crystal; space group; theory; formation enthalpy [eV per atom]; experimental value
K4BeP2; R-3m, #166; PBE; -0.4; -
Li2CoSiO4; Pmn21; PBE; -2.1; -
Ce2(CN2)3 (cerium carbodiimide); C2/m, #12; r2SCAN+rVV10; -0.9; -
Zr2O3 (zirconium sesquioxide); Pnma, #62; PBE; -3.0; -
FeRuO4; Cmmm, #65; r2SCAN; -1.3; -
Ni5O8; C2/m, #12; r2SCAN+U; -0.9; -
RbFeF4 (rubidium tetrafluoroferrate(III)); C2/c, #15; r2SCAN+U; -2.8; -
Mg6FeO8; Fm-3m, #225; r2SCAN+U; -2.7; -
LiHS; Pmc21; PBE; -0.8; LiHS (phase not stated): formation enthalpy = -254.4 kJ/mol
Li2GeO3; Aem2; r2SCAN; -2.1; -
CuBePdS3; P42mc; r2SCAN; -0.6; -
alpha-aluminum fluoride; -; PBE; -3.5; formation enthalpy = -1510 kJ/mol (298 K, Kubaschewski thermochemical tables)
Cs2SrCeI6; C2/m, #12; r2SCAN+U; -1.7; -
Lu2O2Te; I4/mmm, #139; r2SCAN+rVV10; -3.2; -
BiGeTaO6; P-1, #2; r2SCAN+rVV10; -2.3; -
Ca(HF2)2 (calcium hydrogen difluoride); I-42d, #122; PBE; -2.6; -
LiCN (lithium cyanide); P6_3mc, #186; HSE06; -0.2; LiCN (Pnma): formation enthalpy = -121 kJ/mol
KCrF3; I4/mcm; r2SCAN+rVV10; -2.9; -
Cs2HfTe3; C2/c, #15; r2SCAN+rVV10; -1.2; -
zavaritskite (bismuth oxyfluoride); P4/nmm, #129; r2SCAN; -1.9; -
MoS2 (molybdenum disulfide); P-3m1, #164; PBE; -0.6; MoS2 (P63/mmc): formation enthalpy = -275.4 kJ/mol (298 K)
rock-salt tantalum nitride; -; HSE06; -0.9; TaN (phase not stated): formation enthalpy = -58.2 kcal/mol (298 K)
Ta2Ni4P; P42/mnm; r2SCAN; -0.3; -
ScNiSi; P-6m2, #187; r2SCAN; -0.8; -
SrRu2B2; Fddd, #70; PBE; -0.3; -
Li2Ga; Cmcm; r2SCAN; -0.3; formation enthalpy = -73.8 kJ/mol (by direct reaction calorimetry)
Nb2VAu; Ama2, #40; PBE; -0.1; -
CaNi(SeO3)2; P2_1/c, #14; r2SCAN+U; -1.6; -
UIrPtAlSi; P4/nmm, #129; r2SCAN; -1.0; -
Ta3VOs2Ge3; Amm2, #38; r2SCAN; -0.3; -
Ba2Mn3P2O2; I4/mmm, #139; r2SCAN+rVV10; -1.7; -
CuBr (copper(I) bromide); P6_3/mmc, #194; HSE06+D3; -0.3; CuBr (F-43m): formation enthalpy = -25 kcal/mol, or -0.542 eV/atom (298 K)